First-principles data

Calculations on NaMgSb (P4/nmm) with PBEsol yield a volume of 26.9 Å3/atom. Experiment gives it a volume of 27.57 Å³/atom (diffraction).

Calculations on rhombohedral RbYSe$_2$ (R3m) with PET-OMat-S (machine-learned potential) yield a volume of 31.3 Å3/atom.

Calculations on tetragonal Al$_2$Ir (P4/mmm) with PBEsol yield a volume of 16.9 Å3/atom.

With LDA, we obtain for trigonal SrScZn$_2$Ga$_2$ (P$\bar{3}$m1) a volume of 19.6 Å3/atom.

Calculations on monoclinic Ca$_2$MoO$_5$ (C2) with HSEsol yield a volume of 14.6 Å3/atom.

With TM, we obtain for Ni2SnSb (P-6m2) a volume of 16.6 Å3/atom.

Calculations on cubic MgNbIrNi (F$\bar{4}$3m) with SevenNet-l3i5 (machine-learned potential) yield a volume of 15.0 Å3/atom.

Calculations on HfPtNiZn (F-43m) (+1% biaxial strain in the (111) plane) with MS-B86bl yield a volume of 15.1 Å3/atom.

Calculations on Ta3NbNi2 (Fmm2) with PBEsol yield a volume of 15.2 Å3/atom.

Calculations on monoclinic AlB$_4$N$_3$P$_2$ (Cm) with PBEsol yield a volume of 8.7 Å3/atom.

Calculations on monoclinic In$_2$Ga$_2$NAs$_3$ (Cm) with r²SCAN yield a volume of 21.9 Å3/atom.

Calculations on tetragonal ordered CdGe$_{0.5}$Si$_{0.5}$As$_2$ (I$\bar{4}$) with LDA yield a volume of 23.8 Å3/atom.

Calculations on BaSrPdAg (Amm2) (-1% biaxial strain in the (001) plane) with PBEsol yield a volume of 29.4 Å3/atom.

With HSE06, we obtain for cubic IrAg$_7$ (Fm$\bar{3}$m) (biaxially strained by +3% in the (001) plane) a volume of 17.2 Å3/atom.

With r²SCAN+SOC, we obtain for tetragonal BaPtSn$_3$ (I4mm) a volume of 27.1 Å3/atom.

Calculations on zinc-blende HgTe with PBEsol yield a volume of 34.5 Å3/atom. As measured, it has a volume of 33.50 Å³/atom (diffraction).